DFT results

LAK predicts that MoWAl in I4mm (on the lattice of MoCrAl) has a computed bandgap of 0.00 eV.

PET-MAD-S 1.6 (machine-learned potential) predicts that a sheet of Sc2Te3 (+1% uniaxial strain along a shortest lattice vector) has a lowest optical-branch frequency at the BZ center (negative for an imaginary mode) of 45.84 cm-1.

When HfGeO4 (I41/a) is measured, the volume is 10.34 Å³/atom (diffraction). PW91 gives HfGeO4 in P-4m2 an atomic volume of 11.0 Å³ per atom.

Measurements on NaCoZr2F11 (C2/m) find a volume of 13.98 Å³/atom (293 K, diffraction). PBE+U predicts that sodium cobalt zirconium fluoride (NaCoZr2F11) in C2/m has an atomic volume of 14.7 Å³ per atom.

PBE+rVV10L predicts that Ga4TeSe3 in P3m1 (ε_[11-20] = +2.4%, uniaxial) (remark: doubtful: the gap is so narrow that the bands may be inverted) has an electron effective mass of 0.06 mₑ.

MS2 predicts that titanium molybdenum nitride (TiMo3N4) in P-6m2 (ε_[11-20] = +1.6%, uniaxial) has an atomic volume of 10.0 Å³ per atom.

PET-OMAD-S (machine-learned potential) predicts that HfTi2VSi8 in Pm (remark: without LO-TO splitting) has a highest phonon wavenumber at q = 0 (without LO–TO splitting) of 451 cm-1.

HSE06 gives TiGe in F-43m (on the lattice of SnGe) a computed bandgap of 0.89 eV.

r2SCAN predicts that scandium indium nitride (Sc5InN6) in Cmmm ((100) plane strained biaxially by +1%) has an electron effective mass of 0.31 mₑ.

WC predicts that bismuth gallium oxide (BiGaO3) in P63/mmc (with the lattice vectors of LuGaO3) has a computed bandgap of 1.20 eV.

Experimentally, YTaO4 (C2/c) has an optical gap of 5.0 eV (single crystal, absorption edge from Tauc plots of polarized transmittance). PBE gives M'-YTaO4 in P2/c a computed smallest direct gap of 4.385 eV.

MACE-MPA-0 (machine-learned potential) gives Ba2PNbO6 in P4/mmm (remark: doubtful: it relaxed to a cell whose proportions differ from the given one's by over 8%) an atomic volume of 14.8 Å³ per atom.

HSE03 gives yttrium indium nitride (Y3InN4) in I4/mmm a computed smallest direct gap of 1.732 eV.

rev-vdW-DF2 gives B2NP in Pmm2 a lattice parameter a of 2.832 Å, a unit-cell parameter b of 7.007 Å, a c of 5.052 Å, a density ρ of 2.206 g/cm3, a mean nearest-neighbour (NN) spacing of 1.564 Å and a smallest first-neighbour distance of boron of 1.459 Å.

SCAN predicts that Na3LiS4 in P3m1 (+2% biaxial strain in the (0001) plane, other dimensions held) has a computed bandgap of 1.71 eV.

When GaAs (F-43m) at ambient pressure is measured, the volume is 22.59 Å³/atom (diffraction). r2SCAN predicts that wurtzite GaAs (pressurized to 2 GPa) has an atomic volume of 22.3 Å³ per atom.

PBE+U gives silver manganese vanadium fluoride (Ag2MnVF7) in Imma a ΔH_f of -2.43 eV/atom.

PBEsol predicts that the Pd-Mg compound Pd2Mg3 in P-3m1 (with the lattice vectors of Pd2In3) has an electronic DOS in a window of about ±0.2 eV centered on the Fermi energy of 0.389 states/eV per atom, a direction-averaged ω_p of 6.342 eV, a ħω_p,ab of 6.245 eV, a Drude plasma frequency for light polarized along c of 6.532 eV, an orientation-averaged ρλ product of 11.01 10⁻¹⁶ Ω m² and an in-plane ρ_0 × λ (⊥ c) of 11.52 10⁻¹⁶ Ω m².

PBEsol gives scandium bismuth iron oxide (Sc2BiFeO6) in Cm ((001) plane strained biaxially by -2%) a longest center-to-vertex distance in the Sc coordination polyhedron of 2.091 Å and an out-of-plane strain normal to (001) of 1.250 %.

MACE-MPA-0 (machine-learned potential) predicts that bismuth iron gallium oxide (Bi2FeGaO6) in R3 has a bulk modulus of 98 GPa.

PBEsol gives Cs2LiBiBr6 in Fm-3m (-0.5% uniaxial strain along [111]) an atomic volume of 33.7 Å³ per atom.

PBEsol predicts that CdGe2SiS5 in Cm (remark: doubtful: it includes the strain energy of another functional's geometry) has a ΔH_f of -0.34 eV/atom.

PET-MAD-S 1.6 (machine-learned potential) gives Hf2MoCN2 in P3m1 a single-crystal elastic constant C44 of 139.1 GPa, a Hill-averaged Poisson ratio of 0.280, an aggregate compressional wave velocity V_P of 5.669 km s⁻¹, a transverse acoustic velocity v_T in polycrystalline form of 3.134 km s⁻¹ and a Debye temperature from elastic constants of 461.9 K.

Experimentally, PbSb2O6 (P-31m) at ambient pressure has a volume of 14.49 Å³/atom (diffraction). PET-OMat-S (machine-learned potential) predicts that PbSb2O6 in R-3m (pressurized to 3 GPa) has an atomic volume of 13.2 Å³ per atom.